DFT results

BaO12Sb4Sr (P2/m)
functional: GGA-PBE
calculated direct gap E_g,dir: 2.862 eV

α-quartz silica (P3_221)
functional: DFT-LDA
calculated direct gap E_g,dir: 6.037 eV
expt.: SiO2 (P42/mnm): optical gap = 8.75 eV (single crystal, 290 K, optical absorption threshold)